Computed values

We ran MACE-MPA-0 (machine-learned potential) on Si2GeSn in P3m1 (at 1 GPa) (remark: without LO-TO splitting) and found that its highest optical phonon frequency at Γ is 403 cm-1.

When YInO3 (P63cm) is measured, the highest zone-centre phonon is 611 cm⁻¹ (powder, 295 K, Raman). We ran MACE-MPA-0 (machine-learned potential) on YInO3 in R3c (remark: without LO-TO splitting) and found that its highest optical phonon frequency at Γ is 567 cm-1.